First-principles data

olivine-type Mg₂SiSe₄ was studied in HSEsol, where its calculated smallest valence-to-conduction band separation at the same k-point equals 3.01 eV, its theoretical density equals 4.07 g cm⁻³ and its energy relative to the most stable decomposition products equals -22 meV/atom. Within the Bethe-Salpeter equation (on r2SCAN's bands), Ba2HfSnO6 (Fm-3m) is found to have a lowest singlet exciton binding energy from the Bethe–Salpeter equation of 0.355 eV, an E(first non-dark singlet) − E(S1) of 355 meV and a singlet–triplet energy gap ΔEST of 156.7 meV. Within r2SCAN+U, CrSb₃O₆ (R3c, No. 161) is found to have an atomic volume of 16.3 A^3/atom. Within DFT-HSE06, SrHgO₂ (P2/c, No. 13) is found to have a calculated band gap Eg of 3.97 eV. Within r2SCAN+rVV10, manganese tungsten oxide (MnWO₄) (C2/m, No. 12) is found to have an atomic volume of 10.5 A^3/atom. Experimentally, MnWO4 (P2/c) has a volume of 11.58 Å³/atom (diffraction). C14 NbMn₂ was studied in DFT-r2SCAN, where its net spin moment equals 0.00 μB/atom. Within rev-vdW-DF2, Ti₂SI₂ (P3̄m1, No. 164) (no spin) is found to have a theoretical density of 5.39 g cm⁻³ and an electronic density of states at the Fermi level N(EF) of 0.44 per eV per atom. PbTaO₄ (C2/c, No. 15) was studied in r2SCAN+rVV10, where its theoretical density equals 9.43 g cm⁻³, its energy relative to the most stable decomposition products equals 34 meV/atom and its cohesive energy per atom equals 6.14 eV per atom.